Calculated properties

| compound | symmetry | case | experimental value | method | remark | average volume per atom [A^3/atom] |
|---|---|---|---|---|---|---|
| La2V2O9 | C2/m | at 2.5 GPa | - | DFT-PBEsol | - | 12.8 |
| zinc germanium nitride | P21/c | - | ZnGeN2 (Pna21): volume 11.40 Å³/atom (diffraction) | DFT (LDA) | - | 11.6 |
| Sn3SeTe2 | P-3m1 | - | - | DFT-r2SCAN | - | 30.4 |
| GaInAs2 | P4/mmm | - | - | DFT-PBEsol | - | 20.8 |
| PbFe2SnO6 | Fm-3m | - | - | PET-OMat-S (machine-learned potential) | - | 12.0 |
| MoPC | Pmm2 | - | - | DFT-PBE | - | 12.6 |
| GaAlN2 | R-3m | (0001) biaxial strain, ε = -1% | - | PET-MAD-S 1.6 (machine-learned potential) | - | 8.6 |
| HfZrTa2S8 | P2/m | -1% uniaxial strain along [010] | - | PBE+D3(BJ) | - | 19.7 |
| CdPbSTe | R3m | - | - | DFT-r2SCAN | - | 27.2 |
| Cu7Zn | P2/m | -2% uniaxial strain along [100] | - | MACE-MPA-0 (machine-learned potential) | - | 12.2 |
| Ge2GaSbTe5 | R3m | - | - | rev-vdW-DF2 | - | 28.8 |
| Mn6FeNi7 | P4/mmm | - | - | MEAM (force field) | - | 11.7 |
| ferroelectric LiNbO3 | R3c | -2% uniaxial strain along [1-100] | unstrained LiNbO3 (R3c): volume 10.62 Å³/atom (300 K, diffraction) | DFT-r2SCAN | - | 10.5 |
| CuNi3 | Pm-3m | at 8 GPa | - | DFT-r2SCAN | - | 10.3 |
| SrSnHf2O6 | P4/mmm | at 2 GPa | - | DFT (LDA) | - | 13.3 |
| phosgenite-type Pb2CO3Br2 | - | at 5 GPa | Pb2CO3Br2 (P4/mbm) at ambient pressure: volume 19.67 Å³/atom (diffraction) | DFT-r2SCAN | - | 18.3 |
| 2H-tin disulfide | - | - | - | r2SCAN+D3(BJ) | - | 23.0 |
| Ge4S2SeTe | Pm | - | - | rev-vdW-DF2 | - | 23.7 |
| Sr2TiSnO6 | I4/m | -0.8% axial strain in the [100] direction | - | DFT-PBEsol | - | 12.4 |
| cubic Sr2NiWO6 | Fm-3m | - | Sr2NiWO6 (I4/m): volume 12.22 Å³/atom (diffraction) | PET-OMat-S+D3(BJ) (machine-learned potential) | - | 12.6 |
| HfZr3Si4 | Pmm2 | - | - | DFT-PBE | - | 18.2 |
| NaCl-type scandium phosphide | - | - | volume 18.74 Å³/atom (diffraction) | DFT-PBE | - | 18.7 |
| TlPbClI2 | P4/mmm | at 4.5 GPa | - | PET-MAD-S 1.6 (machine-learned potential) | - | 37.7 |
| Pb2TiSnO6 | P4/mmm | - | - | AM05 | - | 12.8 |
| Li2AgSb | F-43m | - | volume 17.83 Å³/atom (diffraction) | r2SCAN+D4 | - | 17.7 |
| W5Ge3 | P63/mcm | (10-10) biaxial strain, ε = -0.5% | - | DFT-PBEsol | - | 15.0 |
| BaPbZr2O6 | Amm2 | - | - | SevenNet-l3i5 (machine-learned potential) | - | 15.3 |
| AuO4I | I-42m | - | - | DFT (LDA) | doubtful: it relaxed to a cell whose proportions differ from the given one's by over 8% | 14.6 |
| Eu2Co3Ga10 | P4/mbm | - | - | PBE+U | - | 17.1 |
| Zn5S3Se2 | R3m | (10-10) biaxial strain, ε = +1.5% | - | MACE-MPA-0 (machine-learned potential) | - | 22.0 |
| wurtzite gallium antimonide | - | - | - | PBE+D3 | - | 29.3 |
| MgZn2O3 | C2/m | - | - | rigid-ion Morse (force field) | - | 9.2 |